Calculated properties

r2SCAN meta-GGA gives Ca3HfSi2O9 (P21/c) a ΔHf of -3.42 eV per atom.

GGA-PBEsol predicts that VFe2B4 (Immm) has a ΔHf of -0.61 eV per atom.

HSE06 hybrid DFT gives Fe2VSe3 (P2_1/c) a ΔHf of -0.77 eV per atom.

r²SCAN+rVV10 gives LiEu2Mg (P4/mmm) a ΔHf of -0.02 eV per atom.

r2SCAN meta-GGA predicts that Co20Al3B6 (Fm-3m) has a ΔHf of -0.20 eV per atom.

r2SCAN meta-GGA gives V3WAl2C2 (P6_3/mmc) a ΔHf of -0.47 eV per atom.

r²SCAN+rVV10 predicts that Sc3Ge6N11 (P4bm) has a ΔHf of -0.58 eV per atom.

r2SCAN meta-GGA predicts that Gd3AsS2 (P-3m1) has a ΔHf of -2.11 eV per atom.

r2SCAN meta-GGA gives CsCl-type zirconium cobalt (NSP calculation) a ΔHf of -0.12 eV per atom. Experimentally, ZrCo (Pm-3m) has a formation enthalpy of -71.6 kJ/mol, or -0.371 eV/atom (298 K, direct synthesis calorimetry).

r2SCAN meta-GGA predicts that Ti3CN2 (Immm) has a ΔHf of -1.66 eV per atom.

r2SCAN meta-GGA predicts that Nb6GaSn (Pm-3) has a ΔHf of -0.21 eV per atom.

r2SCAN meta-GGA predicts that SrCu4Sn2 (I4/mcm) has a ΔHf of -0.23 eV per atom.

r²SCAN+rVV10 predicts that 2H-AuAlO2 has a ΔHf of -2.12 eV per atom.

r2SCAN meta-GGA gives Gd3ONSe2 (C2/m) a ΔHf of -2.51 eV per atom.

r2SCAN meta-GGA predicts that Sr3GaGe3 (C2/m) has a ΔHf of -0.63 eV per atom.

r²SCAN+rVV10 gives trirutile CrTa2O6 (P4_2/mnm) a ΔHf of -2.89 eV per atom.